{"formula": "TaNb7AsP7", "sg": "P2, no. 3", "case": "Va_Nb[0] defect (site 3 of 5), 32-atom cell", "xc": "DFT (PBEsol)", "average DOS within approximately ±0.4 eV of the Fermi level [states/eV per atom]": 0.430}
{"formula": "Fe3Pd4Ni", "sg": "C2/m, no. 12", "case": "Ag_Pd defect, 1 in 16", "xc": "hybrid DFT (HSE06)", "remark": "doubtful: the cell isn't fully relaxed", "average DOS within approximately ±0.4 eV of the Fermi level [states/eV per atom]": 0.266, "spin polarisation in the vicinity of the Fermi level [%]": -31.09, "total magnetization of the cell [Bohr magnetons]": 48.97, "maximum spin magnetic moment on a single atom [Bohr magnetons]": 3.615}
{"formula": "PbSnSSe", "sg": "Cm", "case": "(010) surface, 18.8 Å film", "xc": "hybrid DFT (HSE06)", "theoretical smallest valence-to-conduction band gap at the same k-point [eV]": 1.182}
{"formula": "Ga4PSb3", "sg": "R3m, no. 160", "xc": "BEEF-vdW", "average DOS within approximately ±0.4 eV of the Fermi level [states/eV per atom]": 0.056}
{"formula": "Bi5SbTe9", "sg": "P3m1", "case": "neutral Te vacancy (site 5 of 9), 45-atom cell, from the pure elements", "xc": "r²SCAN+D3(BJ)-ATM+SOC", "defect formation energy [eV]": 1.69}
{"formula": "HfSn2GeO8", "sg": "Cmmm, no. 65", "xc": "optB86b-vdW", "hole eff. mass (directional harmonic avg.) [mₑ]": 1.679}
{"formula": "MgTaPt2", "case": "thin (110)-oriented layer, about 12 Å thick, with Zn for the outermost Mg", "xc": "hybrid DFT (HSE06)", "average DOS within approximately ±0.2 eV of the Fermi level [states/eV per atom]": 0.470}
{"formula": "Sr2CaCu3O6", "sg": "C2/m", "xc": "hybrid DFT (HSE06)", "average DOS within approximately ±0.4 eV of the Fermi level [states/eV per atom]": 0.146, "frequency of the highest optical mode at Γ in the computed cell [cm-1]": 537.3, "ΔH_mix relative to SrCuO2 (P4/mmm) and CaCuO2 (P4/mmm) [meV per atom]": 8.098}
{"formula": "LiNi2Si", "sg": "Fm-3m", "case": "(110) surface, 5.8 Å film", "xc": "DFT (r2SCAN)", "average nearest-neighbor distance [angstrom]": 2.311, "film thickness measured between the outermost atomic centers [angstrom]": 5.196, "smallest interatomic separation [angstrom]": 2.196}
{"formula": "Cs2TeI4(101)", "sg": "I4/mmm, no. 139", "case": "6.4 Å film", "xc": "hybrid DFT (HSE06)", "electron affinity χ [eV]": 2.92}
{"formula": "chalcopyrite ZnSnAs2", "case": "Pb_Zn defect, 1 in 8", "xc": "hybrid DFT (HSE06)", "remark": "doubtful: it includes the strain energy of another functional's geometry", "substitution energy [eV]": 2.32}
{"formula": "Ta2WSe2Te4", "sg": "P3m1, no. 156", "xc": "HSEsol", "average DOS within approximately ±0.4 eV of the Fermi level [states/eV per atom]": 0.451}
{"formula": "V4AuCuC2", "sg": "P-6m2", "case": "Ni substituting for Cu, 1 in 4", "xc": "DFT (PBEsol)", "average DOS within approximately ±0.4 eV of the Fermi level [states/eV per atom]": 0.660}
{"formula": "Ag2SiAs2(110)", "sg": "I-42d, no. 122", "case": "14.4 Å film", "xc": "DFT (r2SCAN)", "specific surface energy [J/m²]": 0.50}
{"formula": "Zr3RhGa5", "sg": "P-62m", "case": "(10-10) surface, 22.9 Å film", "xc": "DFT (r2SCAN)", "average DOS within approximately ±0.2 eV of the Fermi level [states/eV per atom]": 0.332}
{"formula": "LaZrSi", "sg": "P4/nmm", "xc": "DFT (PBEsol)", "heat of formation [eV/atom]": -0.62}
{"formula": "Pt3In", "sg": "P63/mmc", "xc": "DFT (r2SCAN)", "atomic volume [Å^3/atom]": 16.3, "expt.": "Pt3In (Pm-3m): volume 15.86 Å³/atom (diffraction)"}
{"formula": "Mg3Ga", "sg": "R-3m, no. 166", "xc": "MS0", "average DOS within approximately ±0.4 eV of the Fermi level [states/eV per atom]": 0.367}
{"formula": "BaAu2AlSn", "sg": "Cmme", "case": "Si substituting for Sn, 1 in 6", "xc": "hybrid DFT (HSE06)", "average DOS within approximately ±0.4 eV of the Fermi level [states/eV per atom]": 0.390}
{"formula": "FeIr3", "sg": "Pm-3m, no. 221", "case": "Cd_Fe defect, 1 in 8", "xc": "hybrid DFT (HSE06)", "remark": "doubtful: it includes the strain energy of another functional's geometry", "substitution energy [eV]": 1.33}
{"formula": "Li6UO6(10-11)", "sg": "R-3m, no. 166", "case": "5.2 Å film", "xc": "HISS+SOC", "theoretical smallest valence-to-conduction band gap at the same k-point [eV]": 4.823}
{"formula": "two-layer pseudowollastonite (CaSiO3)", "sg": "C2/c, no. 15", "case": "Zn_Si defect (site 2 of 2), 1 in 6", "xc": "r²SCAN+rVV10", "remark": "doubtful: it includes the strain energy of another functional's geometry", "substitution energy [eV]": 9.02}
{"formula": "Hg2NiTeO6", "sg": "R-3, no. 148", "case": "Cd_Hg defect, 1 in 8", "xc": "hybrid DFT (HSE06)", "remark": "not the ground state", "theoretical widest gap in the density of states around E_F [eV]": 1.892, "theoretical occupied-unoccupied gap [eV]": 1.892, "total magnetization of the cell [Bohr magnetons]": 8, "maximum spin magnetic moment on a single atom [Bohr magnetons]": 1.755}
{"formula": "V5GaAl2(100)", "sg": "I4/mmm, no. 139", "case": "9.1 Å film", "xc": "DFT (PBEsol)", "theoretical energy band gap [eV]": 0.00}